Computed values

With PET-OMAD-S (machine-learned potential), we obtain for MgHgS2 (space group Pmc21) a volume of 23.8 Å³ per atom.
With r2SCAN meta-GGA, we obtain for V₃Nb₅ (space group P4/mmm) a volume of 16.3 Å³ per atom.
With DFT (PBEsol), we obtain for Zn2Ge (space group Fm-3m) a volume of 17.5 Å³ per atom.
When S (Fddd) at ambient pressure is measured, the volume is 25.52 Å³/atom (diffraction). Calculations on S (space group Cmme) (pressure: 8 GPa) with HSE06+D3 yield a volume of 18.7 Å³ per atom.